{"formula": "Lu6YOs3", "sg": "P4mm", "xc": "DFT-r2SCAN", "density [g/cm³]": 11.81, "energy above competing phases [meV/atom]": 66, "cohesive energy [eV/atom]": 5.70, "states at Fermi level [per eV per atom]": 0.52}
{"formula": "Ho3In", "sg": "Pm-3m", "xc": "DFT-PBEsol", "rise of pressure for each kelvin at fixed volume and 300 K by PBEsol [MPa/K]": 2.11, "absolute value of the change of pressure for each kelvin at fixed volume and 300 K by PBEsol [MPa/K]": 2.11}
{"formula": "ScZnGa2", "sg": "P4/mmm", "xc": "phonons alone in PBEsol, at 300 K", "mean free path of electrons at 300 K [nm]": 15.0}
{"formula": "Sr5Sb2O2", "sg": "Pbam", "xc": "r2SCAN+rVV10", "density [g/cm³]": 4.77, "energy above competing phases [meV/atom]": 36, "cohesive energy [eV/atom]": 4.41}
{"formula": "NaHg", "sg": "I4/mmm", "xc": "DFT-PBEsol", "formation energy [eV/atom]": -0.24, "experiment": "NaHg (Cmcm): formation enthalpy -42.6 kJ/mol (298 K)"}
{"formula": "CaBePH", "sg": "P3m1", "case": "temperature: 300, carriers: holes, doping: 19", "xc": "DFT-r2SCAN", "mobility of holes at 300 K by AMSET along the second-best axis [cm²/(V s)]": 135, "share of polar phonons in the pure crystal's scattering of holes at 300 K [%]": 95, "rate at which polar phonons scatter holes in the pure crystal at 300 K [per ps]": 28.6, "mobility with 10¹⁹ holes per cm³ at 300 K by AMSET [cm²/(V s)]": 100, "conductivity with 10¹⁹ holes per cm³ at 300 K by AMSET [S/cm]": 161, "peak figure of merit with holes at 300 K for an assumed lattice": 0.17}
{"formula": "SrInPbH", "sg": "P6_3mc", "xc": "DFT-r2SCAN", "density [g/cm³]": 6.33, "cohesive energy [eV/atom]": 2.76}
{"formula": "K2O", "sg": "P-62m", "xc": "HSE06+D3", "formation energy [eV/atom]": -1.16, "experiment": "K2O (Fm-3m): formation enthalpy -361.5 kJ/mol (298 K)"}
{"formula": "BaCd5Zn2", "sg": "Immm", "case": "species: O2", "xc": "DFT-r2SCAN", "energy given off on taking up O2 [eV per molecule]": 8.97, "mass that the first step takes up as O2 [%]": 0.8}
{"formula": "Rh2Ge3Te3", "sg": "R-3", "xc": "DFT-r2SCAN", "volume [Å³/atom]": 22.8}
{"formula": "Sc2TaWC4", "sg": "R-3m", "xc": "anisotropic Eliashberg theory in PBEsol", "superconducting temperature by anisotropic Eliashberg theory [K]": 9.2}
{"formula": "BiTeI", "sg": "P-3m1", "xc": "optB86b-vdW", "formation energy [eV/atom]": -0.35, "experiment": "BiTeI (P3m1): formation enthalpy -82.58 kJ/mol, or -0.2853 eV/atom (298 K, EMF data of Aliev and Babanly 2008)"}
{"formula": "W7ReAlSi3", "sg": "C2", "xc": "DFT-r2SCAN", "magnetic moment [μB/atom]": 0.00}
{"formula": "K2Nb2Si3O12", "sg": "P2_13", "case": "compare: mixture", "xc": "DFT-PBEsol", "volume in PBEsol [Å³ per atom]": 13.86, "formation energy in PBEsol [eV per atom]": -2.731}
{"formula": "Ba5Hf3Sb2O15", "sg": "C2/m", "xc": "r2SCAN with independent particles and HSE06's gap, at 589 nm", "birefringence at 589 nm, if that lies below the direct gap": 0.035, "refractive index at 589 nm, if that lies below the direct gap": 2.13}
{"formula": "ScTiTaO6", "sg": "C2/m", "xc": "DFT-PBEsol", "static dielectric constant": 58.0}
{"formula": "SrPd2Si2", "sg": "I4/mmm", "xc": "DFT-r2SCAN", "formation energy [eV/atom]": -0.76}
{"formula": "Sr3O(O2)2", "sg": "C2/m", "xc": "r2SCAN, of the electrons alone, at long wavelengths", "refractive index": 1.805, "birefringence": 0.079}
{"formula": "Na3InO2F2", "sg": "R-3m", "xc": "DFT-r2SCAN", "volume [Å³/atom]": 12.2}
{"formula": "ZrAu3", "sg": "Pmmn", "case": "element: Au", "xc": "r2SCAN, with a core hole", "mean Au 4f7/2 binding energy with a core hole [eV]": 84.61, "range of the Au 4f7/2 binding energies over the sites [eV]": 0.00}
{"formula": "schafarzikite-type MgSb2O4", "xc": "DFT-r2SCAN", "electronic permittivity": 4.21, "lowest optical vibration at Γ [cm⁻¹]": 57, "highest vibration at Γ, with the longitudinal shift [cm⁻¹]": 751, "mean frequency of the polar vibrations [cm⁻¹]": 170}
{"formula": "Nb4SnB2S", "sg": "P-6m2", "xc": "PBEsol, quasi-harmonic to first order", "mean linear thermal expansion at 300 K by PBEsol [10⁻⁶/K]": 6.5, "mean linear thermal expansion from 300 to 1000 K by PBEsol [10⁻⁶/K]": 7.3, "mean Grüneisen parameter at 300 K by PBEsol": 1.51, "thermal expansion along a at 300 K by PBEsol [10⁻⁶/K]": 5.3, "thermal expansion along b at 300 K by PBEsol [10⁻⁶/K]": 5.3, "thermal expansion along c at 300 K by PBEsol [10⁻⁶/K]": 8.9}
{"formula": "HfTiCu", "sg": "P4/nmm", "xc": "r2SCAN+rVV10", "volume [Å³/atom]": 16.6}
{"formula": "CuAsTe", "sg": "P2_1/m", "xc": "rev-vdW-DF2", "density [g/cm³]": 6.04, "energy above competing phases [meV/atom]": 35, "states at Fermi level [per eV per atom]": 0.22}